1. orthorhombic Hf3SiO4 in Imm2: PBE N(E) within ~0.2 eV of EF 0.462 states/eV per atom
2. trigonal GeSiC2 in P3m1: HSE06 calculated electronic band gap 2.7 eV
3. monoclinic HfZr2TiO8 in Pm: PBE atomic volume 10 Å³ per atom
4. CdPbSe2 in P4mm: LDA (remark: doubtful: it includes the strain energy of another functional's geometry) formation energy -0.2 eV per atom
5. RuCoAl2 in P4/mmm, -1.6% biaxial strain in the (001) plane: PBEsol atomic volume 12 Å³ per atom
6. tetragonal Zr2GeSiO8 in I-4: PBEsol a-axis lattice constant 4.805 angstrom, lattice parameter c 10.50 angstrom, volumetric mass density 5.630 g/cm3, mean nearest-neighbor separation 1.790 angstrom
7. monoclinic GeSi5N8 in Pm, ε_[010] = +3%, uniaxial: PBE directionally averaged hole effective mass (harmonic mean) 1.047 m0, uniaxial stress (tension positive) 12.81 GPa
8. alpha-diplatinum silicide, biaxially strained by -1% in the (001) plane: PBEsol strain component in the direction normal to (001) 1.243 %
9. Sn2Hf2S7Se in P3m1: LDA electron effective mass 0.42 m0
10. orthorhombic osmium diselenide in Pnnm: PET-MAD-S 1.6 (machine-learned potential) atomic volume 19 Å³ per atom; vs experiment: OsSe2 (Pa-3): volume 17.52 Å³/atom (diffraction)
11. fluorite-type Al2Cu, initial symmetry I4/mmm: MACE-MPA-0 (machine-learned potential) atomic volume 16 Å³ per atom; vs experiment: Al2Cu (I4/mcm): volume 14.96 Å³/atom (diffraction)
12. orthorhombic CoAuRuAl in Pmmm, P = 9 GPa: LDA N(E) within ~0.2 eV of EF 1.222 states/eV per atom, Fermi-surface average of vF 2.140 10⁵ m/s, spin polarisation near the Fermi level -45.49 %, largest local magnetic moment (spin contribution) 1.333 Bohr magnetons